DFT results

[PBEsol+U+SOC] BaMoAsO₆ [P312]: total magnetic moment per atom = 0.11 Bohr magnetons per atom
[HSE03] orthorhombic CuGeO₃ [Pmma], biaxially strained by -0.5% in the (001) plane (remark: not the ground state): total magnetic moment per atom = 0.20 Bohr magnetons per atom
[LAK] Mn₂SiMoC₄ [P3m1]: total magnetic moment per atom = 0.80 Bohr magnetons per atom
[PBEsol] D03 Fe₃Si, uniaxially strained by -1.2% along [110]: total magnetic moment per atom = 1.17 Bohr magnetons per atom [experiment: unstrained Fe3Si (DO3, Fm-3m): saturation moment per atom 1.2 μB (extrapolated to 0 K)]
[r2SCAN+SOC] SrMn₂Sb₂ (strontium manganese antimonide) [P3̄m1], biaxially strained by -1% in the (0001) plane (remark: not the ground state): total magnetic moment per atom = 1.72 Bohr magnetons per atom
[LDA+SOC] Ca₃Fe₂O₅ (calcium iron oxide) [Immm]: total magnetic moment per atom = 0.55 Bohr magnetons per atom
[rSCAN] L21 NbCo₂Al, biaxially strained by +0.8% in the (001) plane: total magnetic moment per atom = 0.50 Bohr magnetons per atom [experiment: unstrained NbCo2Al (Fm-3m): saturation moment per atom 0.3375 μB]
[optB86b-vdW] HgMn₄S₂Te₃ [R3m], cell parameters taken from HgZn₄S₂Te₃: total magnetic moment per atom = 1.89 Bohr magnetons per atom